compound	space group	method	μ<sub>spin</sub>(Mn) [μB]	experimental value
C1b MnPtSn	-	optB88-vdW	3.71	ordered moment = 3.52 μB (cubic half-Heusler, for Mn, 2 K, powder neutron diffraction)
As<sub>2</sub>BaMn<sub>2</sub>	I4/mmm, no. 139	SCAN	3.87	ordered moment = 3.9 μB (ThCr2Si2 type, for Mn)
2-MnP<sub>4</sub>	-	LAK	0.00	-
rhodochrosite (MnCO3)	R-3c	rVV10	4.15	ordered moment = 5 μB (calcite, for Mn)